wulfenite (PbMoO4) (space group I41/a) by r2SCAN+rVV10 => bulk modulus 80 GPa [lab value: bulk modulus = 67 GPa (scheelite, high-pressure powder x-ray diffraction)]